Simulation summary

Compound	Symmetry	System	Theory	Remark	Result	observed
HfTiV2O8	Cmm2	-2.4% uniaxial strain along [100]	PBE	-	d_max from V to its first coordination shell 2.184 angstrom; average strain perpendicular to the loading direction 0.853 %	-
Ge6O	P-31m	-	LDA (VWN)	-	electronic density of states near the Fermi level (within about 0.2 eV) 0.502 states/eV per atom	-
PbSnO2	-	sheet, +3.2% biaxial strain in its plane	LDA	-	orientationally averaged effective hole mass (harmonic average) 3.661 m₀	-
RbB2C6	Amm2	-	PBE	-	mass per unit volume 2.225 g/cm³; average nearest-neighbor distance 1.651 angstrom; b 5.111 angstrom; unit-cell parameter c 9.051 angstrom; mean distance d_avg of the 12 nearest atoms from the Rb site 3.266 angstrom	-
β-tridymite SiO2	P63/mmc	+1.2% uniaxial strain along [11-20]	r2SCAN	-	total energy per atom referenced to zero strain 1.115 meV/atom; uniaxial normal stress (compression negative) 1.926 GPa	-
Ru6AgNi	P-6m2	-	MACE-MPA-0 (machine-learned potential)	-	Hill-averaged shear modulus GH 110.9 GPa; Hill Young's modulus EH 292.5 GPa; single-crystal elastic constant C11 438.7 GPa; single-crystal elastic constant C12 194.4 GPa; single-crystal elastic constant C13 176.9 GPa; single-crystal elastic constant C33 448.7 GPa	-
ZrGeO4	I41/a	+2.4% biaxial strain in the (110) plane, other dimensions held	PBEsol	-	total energy per atom referenced to zero strain 16.89 meV/atom; ⟨σ∥⟩ (tension positive) 10.38 GPa	-
SnSi2Ge3	Imm2	-	PBEsol	-	ΔEf 0.0 eV/atom	-
willemite-II Si3N4	-	+3% isotropic strain within the (001) plane	HSE06@PBE	-	theoretical bandgap 5.2 eV	unstrained Si3N4 (cubic spinel, Fd-3m): band gap 4.8 eV (powder, soft X-ray absorption and emission spectroscopy)
Cs2Pb2Cl3Br3	P-4m2	-	PET-MAD-S 1.6 (machine-learned potential)	-	ΔEf -1.7 eV/atom	-
cubic perovskite SrSnO3	-	-	SevenNet-0 (machine-learned potential)	-	Hill-averaged shear modulus GH 78.90 GPa; Hill Young's modulus EH 198.6 GPa; single-crystal elastic constant C11 258.7 GPa; single-crystal elastic constant C12 76.35 GPa; single-crystal elastic constant C44 71.62 GPa; polycrystalline Poisson's ratio ν (Hill average) 0.259	-
α-BeO	-	-	PBE	-	CBM effective mass 0.58 m₀	-
IrCo2	C2/c	-2.25% isotropic strain within the (001) plane	PBE	-	cell volume per atom 12 Å³/atom	-
LiPbTiH6	P4/nmm	-	PBE	-	mass per unit volume 4.228 g/cm³; average nearest-neighbor distance 1.899 angstrom; a 5.253 angstrom; unit-cell parameter c 7.629 angstrom	-
PtCrO2	C2/m	-	PBEsol	-	theoretical bandgap 0.0 eV	-
ZB InP	-	-	SCAN	-	theoretical bandgap 1.0 eV	band gap 1.35 eV (cubic (-43m))
NaLiVO2	Cm	+0.75% [010] uniaxial strain	MACE-MPA-0 (machine-learned potential)	-	total energy per atom referenced to zero strain 0.251 meV/atom; uniaxial normal stress (compression negative) 0.813 GPa	-
ordered In0.25Ga0.75P	Amm2	constrained to the InGa3As4 lattice	PBE	-	theoretical bandgap 0.2 eV	-
SnSSe	R3m	constrained to the WSSe lattice	PBE+D3(BJ)	-	average nearest-neighbor distance 2.648 angstrom; mean distance d_avg of the 6 nearest atoms from the Sn site 2.697 angstrom	-
NiAs-type MoN	-	-	r2SCAN	-	electronic density of states near the Fermi level (within about 0.2 eV) 0.457 states/eV per atom; ⟨vF⟩ 7.111 10⁵ m/s	-
SiC	Pmma	-	GFN1-xTB (tight binding)	without LO-TO splitting	highest optical phonon frequency at Γ 1036 cm-1	SiC (3C (zinc blende), F-43m): highest zone-centre phonon 797.5 cm⁻¹ (292 K, FTIR reflectance)
ordered ReS1.5Se0.5	P3m1	-	LDA	-	lowest q = 0 optical phonon frequency ν_opt (minus sign if imaginary) 32.05 cm-1	-
ZrSn3S8	C2/m	under uniaxial strain of +1% in the [010] direction, other dimensions fixed	PBE+D3(BJ)	-	average nearest-neighbor distance 2.576 angstrom; shortest S–neighbor distance in the first coordination shell 2.564 angstrom; d_max from S to its first coordination shell 2.624 angstrom	-
CrReS6	P4/m	20 GPa	PBEsol	-	a 5.582 angstrom; unit-cell parameter c 4.289 angstrom; mass per unit volume 5.350 g/cm³; average nearest-neighbor distance 2.071 angstrom; shortest Re–neighbor distance in the first coordination shell 2.145 angstrom; d_max from Re to its first coordination shell 2.256 angstrom	-
wurtzite GaP	-	under uniaxial strain of -2.4% in the [0001] direction, other dimensions fixed	PBEsol	-	theoretical bandgap 1.1 eV	GaP (P63mc): band gap 2.19 eV (nanostructure, film, 10 K, photoluminescence excitation)
TiNbAl6	C2/m	-	PBEsol	-	cell volume per atom 16 Å³/atom	-
wurtzite BN	-	+0.75% isotropic strain within the (0001) plane	GW (G0W0@PBE)	-	theoretical bandgap 6.8 eV	unstrained BN (hexagonal, P63/mmc): band gap 6.4 eV (approximate)
TiZrO4	I-4m2	-	PBE0	-	theoretical bandgap 4.4 eV	TiZrO4 (alloy, Pbcn): band gap 3.65 eV (diffuse reflectance at room temperature)
MgBi2O5	Cmcm	3 GPa	PBEsol	-	theoretical bandgap 0.0 eV	-
Cu6MnV2F18	P-3m1	-	PBE+U	-	cell volume per atom 13 Å³/atom	-
Cd4SeTe3	I-42m	on the lattice of Hg4SeTe3	PBEsol	-	orientationally averaged effective hole mass (harmonic average) 0.128 m₀	-
AgAuSb	P4/nmm	on the lattice of MnAuSb	LDA	-	average nearest-neighbor distance 2.673 angstrom; mean distance d_avg of the 6 nearest atoms from the Ag site 2.705 angstrom	-